Compound  Symmetry  Case  Functional  Remark  Result  experiment
MgBe2Zn2S5  R3m  R3m order with 20% unlike pairs  CHGNet 0.3.0 (machine-learned potential)  -  volume 18.4 Å³ per atom  -
cubic Mo<sub>4</sub>MnGaSe<sub>8</sub>  F-43m, no. 216  -  DFT-LDA  doubtful: the smearing may have much effect on the result  magnetic moment 0.29 μB per atom  -
monoclinic Cu<sub>4</sub>Hf<sub>2</sub>Se<sub>5</sub>S  Pm, no. 6  -  HSE  -  theoretical band gap 1.10 eV  -
orthorhombic ScAgSe<sub>2</sub>  P2<sub>1</sub>2<sub>1</sub>2<sub>1</sub>, no. 19  -  SevenNet-l3i5+D3(BJ) (machine-learned potential)  -  energy relative to the P3m1 structure -29.45 meV/atom  -
tetragonal In<sub>3</sub>BSb<sub>4</sub>  P4/mmm, no. 123  -  r²SCAN  -  formation energy 0.34 eV per atom  -
TaTi2Se4Te2  P3m1  -2% biaxial strain in the (0001) plane  r2SCAN+D3(BJ)  -  lattice constant a 3.480 Å; lattice constant c 20.36 Å; density 6.593 g/cm³; mean distance to the nearest neighbour 2.631 Å; shortest distance from Ti to its first shell of neighbours 2.560 Å; longest distance from Ti to its first shell of neighbours 2.572 Å  -
tetragonal RbKSc<sub>2</sub>Sb<sub>2</sub>O  I4mm, no. 107  -  HSE  doubtful: it includes the strain energy of another functional's geometry  formation energy -1.48 eV per atom  -
MnTe  P42/mnm  -  r²SCAN  not the ground state  formation energy -0.52 eV per atom  MnTe (P63/mmc): formation enthalpy -111.3 kJ/mol (powder, 298 K, calorimetry)
rhombohedral SnCdSeTe  R3m, no. 160  in the SnGeSeTe lattice  HSE  -  theoretical band gap 0.00 eV  -
rhombohedral HfHgS<sub>2</sub>  R-3m, no. 166  -  r²SCAN  -  formation energy -1.35 eV per atom  -
trigonal ZrVS<sub>2</sub>Se<sub>2</sub>  P-3m1, no. 164  +2% equibiaxial strain in (0001)  rev-vdW-DF2  -  spin polarisation near the Fermi level 70.19 %; largest spin moment on one atom 1.178 μB; energy relative to the unstrained cell 6.532 meV/atom; mean in-plane stress, positive in tension 2.501 GPa  -
rhombohedral Co<sub>2</sub>BO<sub>3</sub>F  R-3c, no. 167  -  r²SCAN  not the ground state  shear modulus (Hill average) 13.99 GPa; Young's modulus (Hill average) 39.82 GPa; elastic constant C11 170.0 GPa; elastic constant C12 101.8 GPa; elastic constant C13 66.45 GPa; elastic constant C33 76.38 GPa  -
tetragonal MnCdAl<sub>2</sub>  I4/mmm, no. 139  -  GGA-PBEsol  -  volume 15.3 Å³ per atom  -
orthorhombic In<sub>8</sub>Ga<sub>2</sub>AsPSb<sub>8</sub>  C222, no. 21  -  MACE-MPA-0 (machine-learned potential)  -  volume 33.1 Å³ per atom  -
orthorhombic In<sub>3</sub>GaTe<sub>2</sub>S<sub>2</sub>  F222, no. 22  -  HSE  -  theoretical smallest direct gap 0.406 eV  -
CaSiS3  Pm-3m  -  HSE  -  volume 19.2 Å³ per atom  -
rhombohedral InGaAl3Sb5  R3m, rhombohedral  R3m ordering, 14% unlike pairs  r²SCAN  -  volume 30.5 Å³ per atom  -
tetragonal Ni<sub>5</sub>Cu<sub>2</sub>Sn  I4/mmm, no. 139  -  GGA-PBEsol  -  density of states within about 0.2 eV of the Fermi level 0.953 states/eV per atom; shear modulus (Hill average) 73.78 GPa; Young's modulus (Hill average) 196.5 GPa; elastic constant C11 273.9 GPa; elastic constant C12 132.3 GPa; elastic constant C13 177.7 GPa  -
hexagonal Hf<sub>4</sub>InC<sub>2</sub>Bi  P-6m2, no. 187  -  r2SCAN+rVV10  -  density of states within about 0.2 eV of the Fermi level 0.282 states/eV per atom  -
hexagonal TlCoCl<sub>3</sub>  P6<sub>3</sub>/mmc, no. 194  moments alternating up-down-up-down  AM05  -  largest spin moment on one atom 2.275 μB; energy relative to the parallel start 120.0 meV per Co atom  -
rhombohedral Sc<sub>4</sub>Ag<sub>2</sub>MgAl  R-3m, no. 166  -  r²SCAN  -  formation energy -0.26 eV per atom  -
hexagonal CsMgCl3  P63/mmc  -  DFT-LDA  -  theoretical smallest direct gap 4.967 eV  band gap 8.5 eV
tetragonal Ag<sub>4</sub>In<sub>3</sub>  I4mm, no. 107  -  r²SCAN  doubtful  density of states within about 0.2 eV of the Fermi level 0.336 states/eV per atom  -
cubic PbZrO<sub>3</sub>  Pm-3m, no. 221  -  r2SCANh+SOC  -  theoretical band gap 3.11 eV  -